Computed values

[vdW-DF3-opt2] NaB3O5 (P21/c): volume = 11.0 A^3/atom [experiment: volume 11.12 Å³/atom (diffraction)]
[r2SCAN+rVV10] cubic RbBH4 (F-43m): volume = 13.5 A^3/atom
[BEEF-vdW] orthorhombic SiSe2: volume = 33.1 A^3/atom [experiment: volume 28.28 Å³/atom (diffraction)]
[HSEsol] tetragonal BiOI: volume = 24.4 A^3/atom [experiment: volume 24.34 Å³/atom (295 K, diffraction)]
[vdW-DF3-opt2] cubic GdIn3 (Pm-3m, no. 221): volume = 24.7 A^3/atom
[r2SCAN0] C15 HfCo2 (Fd-3m): volume = 15.2 A^3/atom [experiment: volume 13.68 Å³/atom (diffraction)]
[revPBE] C15 TaV2: volume = 15.3 A^3/atom [experiment: volume 15.29 Å³/atom (diffraction)]
[PET-OMATPES (a learned potential that was trained on r2SCAN), at its own relaxed structure and not DFT's] Heusler Ru2HfSn (Fm-3m, no. 225): volume = 16.4 A^3/atom